DFT results

| Formula | Space group | Functional | Calculated VBM–CBM gap [eV] | expt. |
|---|---|---|---|---|
| In2SiS | I-42d | HSE06+D3 | 1.4 | - |
| Ba3V4O13 | C2/c | DD-r²SCANH with spin-orbit coupling | 6.1 | - |
| AgCuCdSiS4 | Pc | an optimally tuned hybrid with spin-orbit coupling | 2.7 | - |
| Sr2CdO3 | Immm | HSE06 | 3.2 | - |
| Na2SnSe3 | P21/c | HSE06+D3 | 2.4 | - |
| FeNbO4 | C2/m | HSE06 | 3.7 | FeNbO4 (phase not stated): band gap = 2.05 eV (indirect, photoelectrolysis quantum efficiency) |
| CdBeS2 | Pna21 | HSE06 | 3.6 | - |
| kesterite CZTSe | - | HSE06 | 0.8 | band gap = 1.0 eV |
| SnI4 | P21/c | DD-RSH-CAM with spin-orbit coupling | 3.3 | SnI4 (Pa-3): optical gap = 2.6 eV (film, UV-vis absorption) |
| Ba2Sc2O5 | Ima2 | DD-RSH-CAM with spin-orbit coupling | 5.4 | - |
| LaGaTeO6 | P-31c | HSE06 | 5.3 | - |
| antifluorite beryllium carbide | - | r²SCAN+rVV10 | 1.5 | - |